Calculated properties

Pd₂PtZn [P4/mmm] / PET-OMAD-S (machine-learned potential) (remark: without LO-TO splitting) / highest-frequency Γ mode without LO–TO splitting: 225 1/cm
GeSn [P-3m1], at 1 GPa / MACE-MPA-0 (machine-learned potential) (remark: without LO-TO splitting) / highest-frequency Γ mode without LO–TO splitting: 225 1/cm
TaFe2Ga [Fm-3m] / MACE-MPA-0 (machine-learned potential) (remark: without LO-TO splitting) / highest-frequency Γ mode without LO–TO splitting: 248 1/cm
Pb3GeSe4 [R-3m] / GFN1-xTB (tight binding) (remark: without LO-TO splitting) / highest-frequency Γ mode without LO–TO splitting: 191 1/cm
AsB₄P₂Sb [R3m] / r2SCAN meta-GGA (remark: without LO-TO splitting) / highest-frequency Γ mode without LO–TO splitting: 793 1/cm
diyttrium triselenide [P-3m1] / DFT-LDA (remark: without LO-TO splitting) / highest-frequency Γ mode without LO–TO splitting: 212 1/cm
CrMnV₄ [P4/mmm] / GGA-PBEsol (remark: without LO-TO splitting) / highest-frequency Γ mode without LO–TO splitting: 334 1/cm
Nb10CoRh [C2/m], +3% biaxial strain in the (100) plane, other dimensions held / r2SCAN meta-GGA (remark: without LO-TO splitting) / highest-frequency Γ mode without LO–TO splitting: 226 1/cm
FrTl2TaO4 [I-42m] / HISS (remark: without LO-TO splitting) / highest-frequency Γ mode without LO–TO splitting: 861 1/cm
BaCa2PAs [P4mm] / r2SCAN meta-GGA (remark: without LO-TO splitting) / highest-frequency Γ mode without LO–TO splitting: 320 1/cm
Cu3AsS4 [Pmn21], +0.5% biaxial strain in the (100) plane / r2SCAN meta-GGA (remark: without LO-TO splitting) / highest-frequency Γ mode without LO–TO splitting: 345 1/cm
ScCuMnGe2 [I-4m2], on the lattice of YCuMnGe2 / GGA-PBEsol (remark: without LO-TO splitting) / highest-frequency Γ mode without LO–TO splitting: 258 1/cm
Sn₂Te₆Ti [C2/m] / rev-vdW-DF2 (remark: without LO-TO splitting) / highest-frequency Γ mode without LO–TO splitting: 214 1/cm
Al₂B₆N₅P₃ [P3m1], -3% biaxial strain in the (0001) plane / GGA-PBEsol (remark: without LO-TO splitting) / highest-frequency Γ mode without LO–TO splitting: 1061 1/cm
Mg₃Te₄Zn [P-43m], +1.5% biaxial strain in the (111) plane / r2SCAN meta-GGA (remark: without LO-TO splitting) / highest-frequency Γ mode without LO–TO splitting: 270 1/cm
AlFeHfIr [F-43m], on the lattice of HfFeIrIn / GGA-PBEsol (remark: doubtful; without LO-TO splitting) / highest-frequency Γ mode without LO–TO splitting: 245 1/cm
GaInN₄Y₂ [R3m], +2.4% uniaxial strain along [11-20] / r2SCAN meta-GGA (remark: without LO-TO splitting) / highest-frequency Γ mode without LO–TO splitting: 658 1/cm
orthorhombic O₄SnW, +1.5% biaxial strain in the (001) plane, other dimensions held / GGA-PBEsol (remark: without LO-TO splitting) / highest-frequency Γ mode without LO–TO splitting: 946 1/cm; vs lab value: unstrained O4SnW (Pnna): highest zone-centre phonon = 778 cm⁻¹ (powder, micro-Raman spectroscopy)
Pb₃Si₅ [I-42m] / HSE06 hybrid DFT (remark: without LO-TO splitting) / highest-frequency Γ mode without LO–TO splitting: 451 1/cm
Ag₂MgSiTe₄ [I-42m], -2% biaxial strain in the (100) plane / r2SCAN meta-GGA (remark: without LO-TO splitting) / highest-frequency Γ mode without LO–TO splitting: 352 1/cm
Au₃V [I4/mmm] / GGA-PBEsol (remark: not the ground state; without LO-TO splitting) / highest-frequency Γ mode without LO–TO splitting: 188 1/cm
In₅Sr [P6/mmm] / PET-MAD-S 1.6 (machine-learned potential) (remark: without LO-TO splitting) / highest-frequency Γ mode without LO–TO splitting: 133 1/cm
tetragonal silicon(IV) sulfide, -0.5% uniaxial strain along [100] / r2SCAN meta-GGA (remark: without LO-TO splitting) / highest-frequency Γ mode without LO–TO splitting: 547 1/cm; vs lab value: unstrained SiS2 (bulk chain structure of edge-sharing tetrahedra, Ibam): highest zone-centre phonon = 630 cm⁻¹ (Raman)
Bi2H2ClI3 [P3m1] / rVV10 (remark: without LO-TO splitting) / highest-frequency Γ mode without LO–TO splitting: 739 1/cm